| Compound | Space group | Case | expt. | Theory | Volume [Å³ per atom] |
|---|---|---|---|---|---|
| ordered Cd₀.₅Zn₀.₅Sn₀.₅Ge₀.₅Se₂ | Pm, monoclinic | - | - | DFT-r2SCAN | 27 |
| Br₅ClCsInZn | P1, triclinic | - | - | PET-OMAD-S (machine-learned potential) | 35 |
| AgAl₂CuSe₂Te₂ | P1, triclinic | - | - | DFT-PBEsol | 25 |
| InLa₃Mg₂ | Cmmm, orthorhombic | - | - | DFT-r2SCAN | 31 |
| N₄Ti₃ | C2/m, monoclinic | - | - | MACE-MPA-0 (machine-learned potential) | 11 |
| Be3N2 | P63/mmc | - | Be3N2 (Ia-3): volume 6.75 Å³/atom (diffraction) | DFT (LDA) | 7 |
| ordered In₀.₅Al₀.₅P | I4̄2d, tetragonal | +3% biaxial strain in the (001) plane | - | DFT-PBEsol | 23 |
| V5Co | P4/mmm | - | - | PET-OMat-S (machine-learned potential) | 13 |
| LiNbO3-type O₃SnZn | - | +1% biaxial strain in the (11-20) plane | - | PET-OMAD-S+D3(BJ) (machine-learned potential) | 11 |
| Cs2CaI4 | I4/mmm | - | - | DFT-r2SCAN | 52 |
| Ni₂SnZr₂ | Cmmm, orthorhombic | +0.75% biaxial strain in the (010) plane | unstrained Ni2SnZr2 (P4/mbm): volume 17.05 Å³/atom (diffraction) | DFT-PBEsol | 17 |
| ordered Mg₀.₅Zn₀.₅S | Cm, monoclinic | - | - | MACE-MPA-0 (machine-learned potential) | 22 |
| AlHf₂Ni | Pmm2, orthorhombic | - | - | DFT-r2SCAN | 17 |
| CoPt₃Ru₂V₂ | Fmmm, orthorhombic | - | - | DFT-PBEsol | 13 |
| AgBr₃ClCsCuTl | P1, triclinic | - | - | PET-MAD-S 1.6 (machine-learned potential) | 35 |
| Au₂CdI₄ | P4̄2m, tetragonal | - | - | DFT-HSE06 | 38 |
| Mo₃N₄Ta | P3̄m1, trigonal | - | - | DFT-HSE06 | 10 |
| Fe₃Hf₂Ru₃Si₃Zr | Imm2, orthorhombic | - | - | r²SCAN+rVV10 | 14 |
| ordered LaOBr₀.₅I₀.₅ | P4mm, tetragonal | - | - | SCAN+rVV10 | 24 |
| AgPdY₂ | P4/mmm, tetragonal | -2% biaxial strain in the (110) plane | - | DFT-r2SCAN | 22 |
| AlAsB₃N₃ | Cm, monoclinic | - | - | DFT-PBEsol | 9 |
| Ag₄Al | C2/m, monoclinic | - | - | PET-MAD-S 1.6 (machine-learned potential) | 17 |
| IrGe2 | I4/mcm | - | - | LAK | 16 |
| InNi₃ | P6₃/mmc, hexagonal | -2.4% uniaxial strain along [1-100] | - | DFT-r2SCAN | 13 |
| HfCuCd | P4/nmm | - | - | DFT-PBEsol | 18 |
| C₂SiTi | R3m, rhombohedral | +1% uniaxial strain along [0001] | - | SOGGA | 12 |
| AuPd₂Pt | P4/mmm, tetragonal | - | - | PET-OMat-S (machine-learned potential) | 16 |
| Pd5Sn7 | I4mm | -3% uniaxial strain along [100] | - | DFT-PBEsol | 20 |
| IrPtTi | P6₃/mmc, hexagonal | - | - | DFT (LDA) | 14 |
| BiIn₆P₃Sb₂ | P3m1, trigonal | - | - | DFT-HSE06 | 31 |
| Li2Al2TeSe3 | C2 | - | - | DFT-r2SCAN | 25 |
| CdScSe₂ | R3̄m, rhombohedral | - | - | DFT-r2SCAN | 23 |